Task: estimate the DD-RSH-CAM result for wurtzite ZnTe (P6₃mc, no. 186).
Answer: calculated min. direct gap 2.457 eV
In experiments on ZnTe (P63mc), the band gap is 2.3 eV (nanostructure, micro-photoluminescence of single nanowires at room temperature).

Task: estimate the DD-r2SCANH result for LaBiO2Se (P21/m) (-3% uniaxial strain along [001]).
Answer: calculated min. direct gap 3.809 eV

Q: What does WC give for zinc-blende BeS (F-43m) (+2% biaxial strain in the (111) plane)?
A: The calculated min. direct gap is 5.149 eV.

Task: estimate the hybrid DFT (HSE06) result for SrLaAsS (R3m, no. 160).
Answer: calculated min. direct gap 1.610 eV

Task: estimate the DFT (r2SCAN) result for Mg₃VO₄ (P2/c, no. 13) (-3.6% biaxial strain in the (100) plane).
Answer: calculated min. direct gap 2.611 eV

Task: estimate the DSH result for PbBrI (P2₁/m, no. 11) (+2% biaxial strain in the (100) plane).
Answer: calculated min. direct gap 3.871 eV

Task: estimate the hybrid DFT (HSE06) result for BaCO₃ (R32, no. 155) (on the lattice of SrCO3).
Answer: calculated min. direct gap 6.502 eV

Task: estimate the DFT (r2SCAN) result for TiRuIrAl (F4̄3m, no. 216).
Answer: calculated min. direct gap 0.521 eV

Task: estimate the DFT-PBEsol result for ordered AlP₀.₆As₀.₄ (R3m, no. 160).
Answer: calculated min. direct gap 2.147 eV

Task: estimate the PBEsol0 result for S (P3221) (+1.2% shear strain between [1-100] and [11-20]).
Answer: calculated min. direct gap 4.176 eV

Task: estimate the GW (G0W0 from r2SCAN) result for AlScO3 (P21/m).
Answer: calculated min. direct gap 7.075 eV

Q: What does hybrid DFT (HSE06) give for In2Ga4As3Sb3 (P3m1)?
A: The calculated min. direct gap is 0.162 eV.

Task: estimate the r2SCANh result for Ga₂AlNP₂ (Imm2, no. 44) (at 2 GPa).
Answer: calculated min. direct gap 1.287 eV

Q: What does PBEsol+SOC give for NaCl-type TlI?
A: The calculated min. direct gap is 1.460 eV.
In the lab, TlI (Cmcm) shows a band gap of 2.87 eV (single crystal, 2 K, polarised reflectance).

Q: What does rev-vdW-DF2 give for RbSrCaO6I (R3) (at 10 GPa)?
A: The calculated min. direct gap is 2.472 eV.

Q: What does hybrid DFT (HSE06) give for Ruddlesden–Popper Cs₂PbCl₂I₂?
A: The calculated min. direct gap is 3.151 eV.
As measured, it has an optical gap of 3.04 eV (direct, exciton absorption subtracted, UV-vis diffuse reflectance).

Task: estimate the hybrid DFT (HSE06) result for NaAu₃TiTe₄ (P4̄3m, no. 215).
Answer: calculated min. direct gap 1.836 eV

Task: estimate the GAM result for ordered Ge₀.₅Si₀.₅O₂ (Cmmm, no. 65) (-1% biaxial strain in the (001) plane).
Answer: calculated min. direct gap 2.931 eV

Task: estimate the DD-RSH-CAM result for BSiAsN₄ (R3, no. 146).
Answer: calculated min. direct gap 6.925 eV

Q: What does hybrid DFT (HSE06) give for CsAuHgTe₂ (Cmme, no. 67)?
A: The calculated min. direct gap is 1.846 eV and the hole eff. mass (directional harmonic avg.) is 0.563 mₑ.

Q: What does DFT-PBEsol give for Na₂TiF₆ (P6̄2m, no. 189) (on the lattice of Na2ZrF6)?
A: The calculated min. direct gap is 3.963 eV.

Q: What does hybrid DFT (HSE06) give for Ca₂ZnN₂ (C2/m, no. 12)?
A: The calculated min. direct gap is 1.324 eV.
Experiment gives Ca2ZnN2 (crystalline Ca2ZnN2, I4/mmm) a smallest direct gap of 1.9 eV (powder).

Task: estimate the DFT-PBEsol result for Ca₂AlGaSb₂O₁₀ (C2, no. 5).
Answer: calculated min. direct gap 2.749 eV

Task: estimate the LDA (VWN) result for rhombohedral Se (R3̄, no. 148) (at 8 GPa).
Answer: calculated min. direct gap 0.856 eV
In experiments on Se (P3221) at ambient pressure, the smallest direct gap is 1.95 eV (at an unstated temperature).